[GW (G0W0 from r²SCAN)] Mg2Cd4S3Se3 (space group Cm, #8): calculated VBM–CBM gap = 1.4 eV
[HSEsol+SOC] La2GaSi (lanthanum gallium silicide) (space group Pmc21, #26): calculated VBM–CBM gap = 0.0 eV
[PBEsol] LiAlSnS4 (lithium aluminum tin sulfide) (space group I-4, #82): calculated VBM–CBM gap = 2.4 eV
[optB88-vdW] 1T-HfS2 (space group P-3m1), at 2 GPa: calculated VBM–CBM gap = 0.8 eV [measured: HfS2 (P-3m1) at ambient pressure: band gap = 1.7 eV]
[GW (G0W0 from PBE)] ScAlN2 (space group P-4m2), at 4.5 GPa: calculated VBM–CBM gap = 3.1 eV
[HSEsol] NaCaAt3 (space group P63/mmc), at 3 GPa: calculated VBM–CBM gap = 2.2 eV
[HSE06] GeSi7 (space group P-4m2, #115), biaxial ε∥ = +3%, (001) plane: calculated VBM–CBM gap = 0.6 eV
[r²SCANh] Cs2NaInI4 (cesium sodium indium iodide) (space group P2/m, #10): calculated VBM–CBM gap = 3.5 eV
[r2SCAN] CdHgSTe (space group Cm, #8), sheared by +2.4% between the [010] and [001] axes: calculated VBM–CBM gap = 0.2 eV
[r2SCAN] V2AlC MAX phase (space group P63/mmc, #194), biaxial ε∥ = -0.5%, (10-10) plane: calculated VBM–CBM gap = 0.0 eV [measured: unstrained V2AlC (MAX phase, P63/mmc): band gap = 0 eV (a metal, no gap)]
[PBEsol+SOC] Ti6Mn4FeRu (space group I4/mmm): calculated VBM–CBM gap = 0.0 eV
[HSE06] KNaZnO2 (space group C2/c): calculated VBM–CBM gap = 3.4 eV